At the DFT (PBEsol) level, Sc$_{5}$Sb$_{4}$Se (I4/m) shows a lowest zone-centre optic mode frequency (negative when imaginary) of 63.03 1/cm.

At the DFT (r2SCAN) level, Au$_{3}$AgIn$_{3}$Sb$_{2}$ (C222) shows a calculated E$_{g}$ of 0.00 eV.

According to DFT (PBEsol), CoCuAl2 (I4/mmm) has an E$_{form}$ of -0.41 eV per atom.

According to DFT (LDA), Cu$_{8}$Ge (I4/mmm) (remark: doubtful: it includes the strain energy of another functional's geometry) has an E$_{form}$ of 0.01 eV per atom.

According to hybrid DFT (HSE06), Y$_{3}$Cr$_{5}$O$_{12}$ (Ia$\bar{3}$d) has a max. atomic spin moment m$_{s}$ of 2.904 μB.

At the DFT (r2SCAN) level, Mg2RuFeO6 (R3) (R3 order with 54% unlike pairs) (remark: doubtful: the cells may be in different spin or electronic states, so their differences needn't come from the stated change) shows a relative energy taking the R3 atomic ordering with 100% unlike-species pairs as zero of -77.74 meV/atom.

At the SevenNet-0+D3(BJ) (machine-learned potential) level, Ga$_{3}$PAs$_{2}$ (I$\bar{4}$m2) shows a cell volume per atom of 21.9 Å^3/atom.

At the DFT (LDA) level, Pb$_{5}$S$_{2}$I$_{6}$ (C2/m) shows an electron band mass of 0.42 m0.

According to hybrid DFT (HSE06), Y3RuSn3Ge2 (P-62m) has a cell volume per atom of 22.2 Å^3/atom.

At the mBEEF level, Sr$_{2}$Pd$_{3}$MgBi$_{4}$ (P$\bar{4}$m2) shows an E$_{form}$ of -0.70 eV per atom.

At the DFT (PBEsol) level, La2Sb (I4/mmm) shows a cell volume per atom of 31.4 Å^3/atom. Experiment gives it a volume of 32.32 Å³/atom (diffraction).

At the DFT (r2SCAN) level, MgLuAg$_{2}$ (P4/mmm) shows a cell volume per atom of 20.2 Å^3/atom.